Computed values

## ZrSeTe (R3m)
optB88-vdW results
calculated direct band gap: 0.682 eV

## AlBN2 (P3m1), at 10 GPa
GGA-PBE results
remark: doubtful
electron band mass: 0.67 m0

## antifluorite dirubidium sulfide (Fm-3m)
MACE-MPA-0 (machine-learned potential) results
remark: without LO-TO splitting
highest Γ-point phonon frequency: 131 cm-1

## TaNbSe8 (P422)
GGA-PBE results
average volume per atom: 23.2 Å³ per atom

## CuBiNF (R3m)
rev-vdW-DF2 results
ρ_calc: 8.704 g/cm³
average nearest-neighbour interatomic distance: 2.345 Å
cell length a: 3.588 Å
unit-cell edge length c: 15.69 Å
avg. NN distance at the F site (3 neighbors): 2.582 Å

## PbSi7C8 (R3m), +0.5% biaxial strain in the (0001) plane
GGA-PBEsol results
out-of-plane strain normal to (0001): -0.124 %

## LiYAgP2 (Pmmm)
r²SCAN results
remark: doubtful: it includes the strain energy of another functional's geometry
formation energy per atom: -0.76 eV/atom

## FeCoPt2B2 (Fmm2)
revTPSS results
net magnetization: 0.62 μ_B/atom

## Al4P2AsSb (Pmm2)
GGA-PBE results
remark: without LO-TO splitting
highest Γ-point phonon frequency: 388 cm-1

## Mg2Si (dimagnesium silicide) (Fm-3m)
GW (G₀W₀@PBE) results
calculated bandgap: 0.61 eV
measured: band gap = 0.77 eV (cubic)

## SiGeAs2O (P21)
GGA-PBEsol results
m_h* (harmonic average over directions): 0.473 m0

## B2 NbRu (Pm-3m)
GGA-PBEsol results
density of states within about 0.2 eV of the Fermi energy: 1.531 states/eV per atom
mean Fermi velocity ⟨v_F⟩: 3.452 10⁵ m/s

## ε-iron monosilicide (P213)
GGA-PBEsol results
remark: without LO-TO splitting
highest Γ-point phonon frequency: 480 cm-1
measured: highest zone-centre phonon = 436 cm⁻¹ (cubic B20, Raman scattering)

## PbTiO3 (Amm2)
SevenNet-0 (machine-learned potential) results
formation energy per atom: -2.35 eV/atom
measured: PbTiO3 (P4mm): formation enthalpy = -1191 kJ/mol (single crystal, 298 K, Knudsen effusion mass spectrometry with DSC heat capacities)

## PtNiSe2 (R3m)
PBE+D3(BJ) results
ρ_calc: 9.679 g/cm³
average nearest-neighbour interatomic distance: 2.374 Å
cell length a: 3.641 Å
unit-cell edge length c: 18.46 Å
avg. NN distance at the Se site (3 neighbors): 2.374 Å

## HfZrSe4, 2D sheet
r²SCAN results
calculated bandgap: 0.91 eV